First-principles data

Task: estimate the MACE-MPA-0 (machine-learned potential) result for WSe$_3$ in Im-3, no. 204 (under biaxial strain of -3% in the (001) plane).
Answer: volume 22.2 Å³/atom

Task: estimate the DFT-PBEsol result for SnCuY$_3$S$_7$ in P6$_3$, no. 173.
Answer: volume 20.5 Å³/atom

Q: What does DFT (r2SCAN) give for Ta$_2$ZrNbGe$_2$ in I4mm, no. 107?
A: The volume is 18.0 Å³/atom.

Q: What does PET-OMat-S (machine-learned potential) give for TlHfS2Cl in P21/m?
A: The volume is 27.3 Å³/atom.

Task: estimate the DFT-PBEsol result for ordered Sn$_{0.5}$Ge$_{0.25}$Si$_{0.25}$ in R3m, no. 160 (under biaxial strain of -1.5% in the (0001) plane).
Answer: volume 27.0 Å³/atom

Q: What does PET-MAD-S 1.6 (machine-learned potential) give for Sr$_2$GeO$_4$ in I4/mmm, no. 139?
A: The volume is 13.0 Å³/atom.

Q: What does hybrid DFT (HSE06) give for TaN in P-62m (-0.8% biaxial strain in the (0001) plane)?
A: The volume is 11.1 Å³/atom.
Experiment gives unstrained TaN (P-62m) a volume of 11.34 Å³/atom (diffraction).

Q: What does HISS give for AgSb in P2$_1$/m, no. 11?
A: The volume is 22.4 Å³/atom.

Task: estimate the DFT (LDA) result for PtSn$_2$Se$_6$ in P-31m, no. 162 (under biaxial strain of +0.75% in the (0001) plane).
Answer: volume 23.5 Å³/atom

Q: What does HISS give for Co$_3$VS$_4$ in P-43m, no. 215?
A: The volume is 16.6 Å³/atom.

Task: estimate the DFT-PBEsol result for Ag$_3$Pd$_2$La in P6/mmm, no. 191.
Answer: volume 19.2 Å³/atom

Q: What does hybrid DFT (HSE06) give for BaO$_3$ in Aea2, no. 41 (external pressure of 10 GPa)?
A: The volume is 14.6 Å³/atom.